DFT results

wurtzite InP (P63mc) by HSE06+D3 -> volume 25 A^3/atom [experimental value: InP (F-43m): volume = 25.03 Å³/atom (diffraction)]
KCuZrSe3 (Cmcm, No. 63) by r²SCAN -> volume 24 A^3/atom
La4B2N5 (C2/m, No. 12) by r²SCAN -> volume 15 A^3/atom
Sr3DyRhO6 (R-3c, No. 167) by r²SCAN+rVV10 -> volume 14 A^3/atom
CaZn2O3 (Cmc2_1, No. 36) by r²SCAN -> volume 13 A^3/atom
Er3O4Cl (Cmcm, No. 63) by r²SCAN -> volume 16 A^3/atom
NaYSiO4 (Pnma, No. 62) by r²SCAN -> volume 13 A^3/atom [experimental value: NaYSiO4 (Pna21): volume = 13.04 Å³/atom (diffraction)]
YTa2Al4 (I4/mmm) by r²SCAN -> volume 18 A^3/atom
CsTbZnO3 (Cmcm, No. 63) by r²SCAN -> volume 18 A^3/atom
As2TeSe5 (Cmcm) by r²SCAN+D4 -> volume 29 A^3/atom
NbPd6In (P4/mmm, No. 123) by r²SCAN -> volume 16 A^3/atom
Sr3FeTiO7 (I4mm, No. 107) by r²SCAN+U -> volume 13 A^3/atom